compound; space group; system; measured; method; remark; result
K2AlF6; P-3m1; at 15 GPa; -; SevenNet-0 (machine-learned potential); -; cell volume per atom 11.5 Å^3/atom
Cu4AlInS6; Cm; -2% uniaxial strain along [001]; -; r2SCAN; -; "maximum distance from Cu to its first-shell neighbors 2.346 Å; mean transverse strain ε_trans 0.695 %"
ScW5; C2/m; -; -; MACE-MPA-0 (machine-learned potential); -; incompressibility 272 GPa
Al2B4N3As3; Amm2; -; -; LDA; -; harmonic mean of the directional hole effective masses 0.357 mₑ
PtMn; P4/mmm; +1% biaxial strain in the (100) plane; unstrained PtMn (P4/mmm): band gap 0 eV (metallic, no gap); PBEsol; -; calculated electronic band gap 0.00 eV
Sb4TeSe3Cl4; P3m1; -1.6% biaxial strain in the (0001) plane; -; BEEF-vdW; -; "harmonic mean of the directional hole effective masses 1.185 mₑ; ΔE vs. the undeformed cell 2.395 meV per atom; average in-plane stress (tensile positive) -0.730 GPa"
TiGeO4; C2/m; C2/m order with 75% unlike pairs; -; rigid-ion Morse (force field); -; relative energy vs. the C2/m ordering with 25% heteroatomic pairs -5.769 meV per atom
TaSn2PtS8; P2/m; -0.5% biaxial strain in the (001) plane; -; LDA; doubtful: the average over energy may be far from the value at the Fermi level itself, and can even change the other way; near-Fermi-level density of states (DOS, window half-width ≈ 0.4 eV) 0.237 states/eV per atom
Pb6CdSnSe8; P2/m; -0.5% uniaxial strain along [100]; -; HSE06; -; "lattice constant a 7.438 Å; b lattice parameter 4.314 Å; unit cell dimension c 14.29 Å; ρ_calc 7.744 g/cc; average nearest-neighbour interatomic distance 2.987 Å; shortest Se nearest-neighbour distance 2.908 Å"
Pt4CuZn3; I4/mmm; +3% biaxial strain in the (110) plane; -; r2SCAN; -; strain along the (110) plane normal -2.276 %
MoP2 (molybdenum diphosphide); Cmc21; at 3 GPa; -; HISS; -; near-Fermi-level density of states (DOS, window half-width ≈ 0.2 eV) 0.107 states/eV per atom
Hf2GeAs3; P-4m2; -; -; SG4; -; cell volume per atom 18.0 Å^3/atom
LiInO2 (lithium indium oxide); R-3m; -; -; optPBE-vdW; -; formation enthalpy -1.80 eV per atom
Ta5WMn4; P4/mmm; -; -; WC; -; near-Fermi-level density of states (DOS, window half-width ≈ 0.2 eV) 0.515 states/eV per atom
Co4N (tetracobalt nitride); Pm-3m; +2% uniaxial strain along [001]; -; SevenNet-l3i5 (machine-learned potential); -; cell volume per atom 10.4 Å^3/atom
Ru3Pd3Al5Sn; Cmm2; -1% biaxial strain in the (001) plane; -; PBEsol+DMFT; -; calculated electronic band gap 0.00 eV
Zr3TaC2N2; R-3m; +2% biaxial strain in the (0001) plane; -; mTASK; -; near-Fermi-level density of states (DOS, window half-width ≈ 0.2 eV) 0.268 states/eV per atom
TaMoN; P4/nmm; -; volume 12.34 Å³/atom (diffraction); r2SCAN; -; cell volume per atom 12.4 Å^3/atom
InGaSTe; R3m; -; -; r2SCAN+D3(BJ); -; harmonic mean of the directional hole effective masses 0.306 mₑ
CuC2N3 (copper(I) dicyanamide); Cmcm; -; -; DD-RSH-CAM; -; calculated electronic band gap 4.60 eV
CsVCl6; F-43m; -; -; HISS; -; "calculated direct band gap 2.648 eV; polycrystalline shear modulus in the Voigt-Reuss-Hill approximation 1.43 GPa; E_VRH 3.90 GPa; structural energy difference relative to the R-3m form -12.02 meV per atom; ν (Hill average) 0.364; polycrystalline longitudinal sound velocity 1.673 km/s"
Ca5Cd4Sn; P4/mmm; -; -; MACE-MPA-0 (machine-learned potential); without LO-TO splitting; top zone-centre optical mode 152 1/cm
Ca2Au2Cu3; C2/m; +1.2% uniaxial strain along [001]; -; PBEsol; -; calculated electronic band gap 0.00 eV
Co5Ga3; Cmmm; -; -; PET-OMat-S (machine-learned potential); -; incompressibility 172 GPa